Calculations on GeNi<sub>2</sub>Pt<sub>2</sub>Si<sub>3</sub> (Pm, No. 6) (under biaxial strain of -2.4% in the (010) plane, other dimensions fixed) with PBE yield a calculated VBM–CBM gap of 0.0 eV.
Calculations on NaO<sub>2</sub>Sb (R-3m, No. 166) with LDA yield a calculated VBM–CBM gap of 0.2 eV.
With GLLB-SC, we obtain for BeCd2PbSe4 (Pmm2) a calculated VBM–CBM gap of 1.6 eV.
Calculations on GaAl2Sb3 (P3m1) with PBEsol yield a calculated VBM–CBM gap of 0.3 eV.
With TPSS, we obtain for Hf<sub>3</sub>N<sub>2</sub>Nb (Amm2, No. 38) a calculated VBM–CBM gap of 0.0 eV.
Calculations on MgO<sub>5</sub>Zn<sub>4</sub> (R-3m, No. 166) with PBEsol yield a calculated VBM–CBM gap of 1.2 eV. In the lab, Mg0.2Zn0.8O (wurtzite, P63mc) shows a band gap of 3.58 eV (film, 300 K, UV-Vis transmittance and reflectance).
With rev-vdW-DF2, we obtain for S<sub>7</sub>SeSn<sub>3</sub>Ti (P3m1, No. 156) a calculated VBM–CBM gap of 0.2 eV.
Calculations on Ba<sub>2</sub>BiO<sub>6</sub>Sb (R-3, No. 148) ((10-10) in-plane biaxial strain of +0.8%) with PBEsol yield a calculated VBM–CBM gap of 1.8 eV.
Calculations on Ca4BiSbO (I4mm) with HSE06@PBE yield a calculated VBM–CBM gap of 1.7 eV.
Calculations on tetragonal InSe<sub>2</sub>Tl (I4/mcm, No. 140) with HSE06@PBE yield a calculated VBM–CBM gap of 1.1 eV. Experimentally, it has a band gap of 1.1 eV.
Calculations on PtS<sub>4</sub>Sn (P2/m, No. 10) with HSE06@PBE (remark: doubtful: the step to a band edge, which was taken from another method's bands, may not hold here) yield a calculated VBM–CBM gap of 1.3 eV.
Calculations on chalcopyrite CuGaSe<sub>2</sub> (I-42d, No. 122) with WC (remark: doubtful: the gap is so narrow that the bands may be crossed or inverted) yield a calculated VBM–CBM gap of 0.1 eV. In the lab, it shows a band gap of 1.63 eV.
With revPBE, we obtain for IK<sub>10</sub>N<sub>3</sub> (P-6m2, No. 187) a calculated VBM–CBM gap of 0.0 eV.
Calculations on AgAuSn2 (P-3m1) (on the lattice of AgCuSn2) with PBEsol yield a calculated VBM–CBM gap of 0.0 eV.
Calculations on ClIK<sub>2</sub> (Amm2, No. 38) (lattice parameters set to Tl<sub>2</sub>ClI values) with LDA yield a calculated VBM–CBM gap of 4.3 eV.
Calculations on NbO<sub>8</sub>TaY<sub>2</sub> (Immm, No. 71) (at 5 GPa) with PBE yield a calculated VBM–CBM gap of 2.4 eV.